{"formula": "Ti2O3F", "sg": "Pnnm", "xc": "r2SCAN+U", "elastic shear modulus [GPa]": 112, "E-modulus [GPa]": 287, "Poisson ratio (ν)": 0.28, "ρ_calc [g cm⁻³]": 4.26, "bulk modulus of elasticity [GPa]": 216, "Ranganathan–Ostoja-Starzewski anisotropy index": 0.86, "expt.": "Ti2O3F (rutile, P42/mnm): density 4.26 g/cm³ (X-ray density, X-ray cell)"}
{"formula": "C₉H₁₂Cl₂N₄", "sg": "No. 2", "xc": "r2SCAN+rVV10", "elastic shear modulus [GPa]": 4.7, "E-modulus [GPa]": 12.7, "Poisson ratio (ν)": 0.35, "ρ_calc [g cm⁻³]": 1.55, "bulk modulus of elasticity [GPa]": 13.4, "Ranganathan–Ostoja-Starzewski anisotropy index": 2.6}
{"formula": "ScPd7", "sg": "Fm-3m", "xc": "DFT-r2SCAN", "elastic shear modulus [GPa]": 54.6, "E-modulus [GPa]": 148, "Poisson ratio (ν)": 0.36, "ρ_calc [g cm⁻³]": 10.7, "bulk modulus of elasticity [GPa]": 173, "Ranganathan–Ostoja-Starzewski anisotropy index": 1.6}
{"formula": "ordered GeTe₀.₈₇₅Se₀.₁₂₅", "sg": "No. 160", "xc": "r2SCAN+rVV10", "elastic shear modulus [GPa]": 27.5, "E-modulus [GPa]": 66.1, "Poisson ratio (ν)": 0.20, "ρ_calc [g cm⁻³]": 6.02, "bulk modulus of elasticity [GPa]": 33.2, "Ranganathan–Ostoja-Starzewski anisotropy index": 2.7}
{"formula": "Sc₃IrGa₃Ge₂", "sg": "No. 189", "xc": "DFT-r2SCAN", "elastic shear modulus [GPa]": 73.3, "E-modulus [GPa]": 181, "Poisson ratio (ν)": 0.23, "ρ_calc [g cm⁻³]": 7.25, "bulk modulus of elasticity [GPa]": 113, "Ranganathan–Ostoja-Starzewski anisotropy index": 0.15}
{"formula": "YAg3Co4O12", "sg": "Im-3", "xc": "r2SCAN+U", "elastic shear modulus [GPa]": 129, "E-modulus [GPa]": 327, "Poisson ratio (ν)": 0.27, "ρ_calc [g cm⁻³]": 7.24, "bulk modulus of elasticity [GPa]": 232, "Ranganathan–Ostoja-Starzewski anisotropy index": 0.04}
{"formula": "ordered SrPd₂Ge₀.₅Si₁.₅", "sg": "No. 115", "xc": "DFT-r2SCAN", "elastic shear modulus [GPa]": 39.5, "E-modulus [GPa]": 105, "Poisson ratio (ν)": 0.33, "ρ_calc [g cm⁻³]": 6.69, "bulk modulus of elasticity [GPa]": 101, "Ranganathan–Ostoja-Starzewski anisotropy index": 0.61}
{"formula": "Y2Ni3AuGa4", "sg": "P-4m2", "xc": "DFT-r2SCAN", "elastic shear modulus [GPa]": 36.7, "E-modulus [GPa]": 99.9, "Poisson ratio (ν)": 0.36, "ρ_calc [g cm⁻³]": 8.21, "bulk modulus of elasticity [GPa]": 118, "Ranganathan–Ostoja-Starzewski anisotropy index": 0.51}
{"formula": "Hf₂Ga", "sg": "No. 140", "xc": "DFT-r2SCAN", "elastic shear modulus [GPa]": 71.0, "E-modulus [GPa]": 179, "Poisson ratio (ν)": 0.26, "ρ_calc [g cm⁻³]": 12.1, "bulk modulus of elasticity [GPa]": 125, "Ranganathan–Ostoja-Starzewski anisotropy index": 0.34}
{"formula": "AgTaO2F2", "sg": "P21/m", "xc": "DFT-r2SCAN", "elastic shear modulus [GPa]": 22.9, "E-modulus [GPa]": 61.8, "Poisson ratio (ν)": 0.35, "ρ_calc [g cm⁻³]": 6.90, "bulk modulus of elasticity [GPa]": 55.2, "Ranganathan–Ostoja-Starzewski anisotropy index": 3.2}
{"formula": "ScMnPd₂", "sg": "No. 225", "xc": "DFT-r2SCAN", "elastic shear modulus [GPa]": 30.9, "E-modulus [GPa]": 85.7, "Poisson ratio (ν)": 0.39, "ρ_calc [g cm⁻³]": 7.91, "bulk modulus of elasticity [GPa]": 128, "Ranganathan–Ostoja-Starzewski anisotropy index": 4.1}
{"formula": "Zr₂NiSi", "sg": "No. 38", "xc": "DFT-r2SCAN", "elastic shear modulus [GPa]": 65.5, "E-modulus [GPa]": 171, "Poisson ratio (ν)": 0.30, "ρ_calc [g cm⁻³]": 6.40, "bulk modulus of elasticity [GPa]": 143, "Ranganathan–Ostoja-Starzewski anisotropy index": 1.4}
{"formula": "Y4Ni3Au", "sg": "Pmm2", "xc": "DFT-r2SCAN", "elastic shear modulus [GPa]": 25.2, "E-modulus [GPa]": 68.7, "Poisson ratio (ν)": 0.36, "ρ_calc [g cm⁻³]": 7.19, "bulk modulus of elasticity [GPa]": 82.2, "Ranganathan–Ostoja-Starzewski anisotropy index": 0.50}
{"formula": "Ta₅Fe₄Ru", "sg": "No. 123", "xc": "DFT-r2SCAN", "elastic shear modulus [GPa]": 85.3, "E-modulus [GPa]": 227, "Poisson ratio (ν)": 0.33, "ρ_calc [g cm⁻³]": 13.9, "bulk modulus of elasticity [GPa]": 221, "Ranganathan–Ostoja-Starzewski anisotropy index": 0.05}
{"formula": "Y2VPt3Ge4", "sg": "P-4m2", "xc": "DFT-r2SCAN", "elastic shear modulus [GPa]": 43.0, "E-modulus [GPa]": 117, "Poisson ratio (ν)": 0.36, "ρ_calc [g cm⁻³]": 9.95, "bulk modulus of elasticity [GPa]": 136, "Ranganathan–Ostoja-Starzewski anisotropy index": 0.39}
{"formula": "Ag₃Zn₂Ga₂", "sg": "No. 12", "xc": "DFT-r2SCAN", "elastic shear modulus [GPa]": 22.0, "E-modulus [GPa]": 60.9, "Poisson ratio (ν)": 0.39, "ρ_calc [g cm⁻³]": 8.66, "bulk modulus of elasticity [GPa]": 86.0, "Ranganathan–Ostoja-Starzewski anisotropy index": 2.0}
{"formula": "C₂₆H₃₂Cl₂N₄NiO₂", "sg": "No. 2", "xc": "r2SCAN+rVV10", "elastic shear modulus [GPa]": 6.8, "E-modulus [GPa]": 17.8, "Poisson ratio (ν)": 0.31, "ρ_calc [g cm⁻³]": 1.58, "bulk modulus of elasticity [GPa]": 14.4, "Ranganathan–Ostoja-Starzewski anisotropy index": 1.4}
{"formula": "Ca₂TaIr₄Ge₃", "sg": "No. 115", "xc": "DFT-r2SCAN", "elastic shear modulus [GPa]": 53.4, "E-modulus [GPa]": 143, "Poisson ratio (ν)": 0.34, "ρ_calc [g cm⁻³]": 11.3, "bulk modulus of elasticity [GPa]": 147, "Ranganathan–Ostoja-Starzewski anisotropy index": 0.46}
{"formula": "C₁₆H₁₇ClO₂Sn", "sg": "No. 9", "xc": "r2SCAN+rVV10", "elastic shear modulus [GPa]": 4.9, "E-modulus [GPa]": 12.8, "Poisson ratio (ν)": 0.31, "ρ_calc [g cm⁻³]": 1.69, "bulk modulus of elasticity [GPa]": 10.8, "Ranganathan–Ostoja-Starzewski anisotropy index": 0.78}
{"formula": "Co3Al2Si3O12", "sg": "Ia-3d", "xc": "r2SCAN+U", "elastic shear modulus [GPa]": 94.9, "E-modulus [GPa]": 244, "Poisson ratio (ν)": 0.28, "ρ_calc [g cm⁻³]": 4.48, "bulk modulus of elasticity [GPa]": 187, "Ranganathan–Ostoja-Starzewski anisotropy index": 0.00}
{"formula": "α-quartz-type ferric phosphate", "xc": "r2SCAN+U", "elastic shear modulus [GPa]": 18.4, "E-modulus [GPa]": 44.5, "Poisson ratio (ν)": 0.21, "ρ_calc [g cm⁻³]": 3.02, "bulk modulus of elasticity [GPa]": 25.0, "Ranganathan–Ostoja-Starzewski anisotropy index": 0.77, "expt.": "density 3.02 g/cm³ (α, trigonal), bulk modulus 24.2 GPa (high-pressure neutron powder diffraction)"}
{"formula": "Au₂O₂(SO₄)", "sg": "No. 7", "xc": "DFT-r2SCAN", "elastic shear modulus [GPa]": 25.8, "E-modulus [GPa]": 65.2, "Poisson ratio (ν)": 0.27, "ρ_calc [g cm⁻³]": 7.15, "bulk modulus of elasticity [GPa]": 37.6, "Ranganathan–Ostoja-Starzewski anisotropy index": 3.5}
{"formula": "Ag3TeS", "sg": "P-1", "xc": "DFT-r2SCAN", "elastic shear modulus [GPa]": 9.1, "E-modulus [GPa]": 24.7, "Poisson ratio (ν)": 0.36, "ρ_calc [g cm⁻³]": 6.98, "bulk modulus of elasticity [GPa]": 23.8, "Ranganathan–Ostoja-Starzewski anisotropy index": 1.6}
{"formula": "BSF", "sg": "No. 11", "xc": "r2SCAN+rVV10", "elastic shear modulus [GPa]": 12.1, "E-modulus [GPa]": 30.7, "Poisson ratio (ν)": 0.27, "ρ_calc [g cm⁻³]": 2.30, "bulk modulus of elasticity [GPa]": 14.6, "Ranganathan–Ostoja-Starzewski anisotropy index": 14}